Calculated properties

Calculations on NbNiGe (F-43m) with MACE-MPA-0 (machine-learned potential) yield a shear modulus (VRH average) of 66.97 GPa, a polycrystalline Young's modulus (Hill) of 177.4 GPa, a C11 of 250.1 GPa, a C12 of 127.1 GPa, a C44 of 70.89 GPa and a polycrystalline Poisson's ratio ν (Hill average) of 0.324.
Calculations on ε-iron monosilicide with MGGAC yield a theoretical E_g^dir of 0.575 eV. Measurements on it find a smallest direct gap of 0.07 eV (cubic FeSi (B20), single crystal, 7 K, spectroscopic ellipsometry).